First-principles data

SevenNet-l3i5 (machine-learned potential) predicts that Mn2O3 (space group R-3) (-1% biaxial strain in the (0001) plane) (remark: doubtful; without LO-TO splitting) has a highest phonon wavenumber at q = 0 (without LO–TO splitting) of 568 cm-1.
HSE06 predicts that Pb3MgSnSe5 (space group R-3m) (R-3m order with 33% unlike pairs) (remark: doubtful: it includes the strain energy of another functional's geometry) has a ΔEf of -0.69 eV atom⁻¹.
As measured, Kr (Fm-3m) has an optical gap of 10.17 eV (n=1 exciton in vacuum-ultraviolet absorption). HSE06+D3 predicts that Kr (space group P63/mmc) has a calculated Eg of 8.65 eV.
HSE06 gives Ge2HfZrO6 (space group Pm) a cell volume per atom of 14.1 Å³ per atom.
r2SCAN predicts that HfTi2N3 (space group C2/m) has a shortest bond length from Ti to its first coordination sphere of 2.070 Å and a longest Ti–X distance (X = first-shell neighbor) of 2.278 Å.
HSE12 predicts that CrIBr2 (space group C2) (no spin) (remark: doubtful: it includes the strain energy of another functional's geometry) has an E − E(FM start) of 3575 meV per Cr atom.
r2SCAN+rVV10 predicts that Pt5SnP (space group P4/mmm) has a near-Fermi-level density of states (DOS, window half-width ≈ 0.2 eV) of 0.339 states/eV per atom.
r2SCAN gives an ultrathin sheet of WMoS3Te (+3.2% biaxial strain in its plane) a CBM effective mass of 0.35 m_0.
PBEsol predicts that Sc8AsP3Sb4 (space group I4/mmm) has a cell volume per atom of 21.6 Å³ per atom.
rev-vdW-DF2 gives AsF4 (space group P1) a CBM effective mass of 1.58 m_0.
PBEsol gives LaCo2P (space group Cmmm) (spins alternating (100) planes) a D_calc of 7.685 g cm⁻³ and an average nearest-neighbor distance of 2.438 Å.
r2SCAN predicts that KAg3CdC6N6 (space group P312) (+1% biaxial strain in the (0001) plane) has a mh* (harmonic average over directions) of 0.934 m_0, an E_strain of -0.029 meV/atom and a mean in-plane stress (negative in compression) of 0.147 GPa.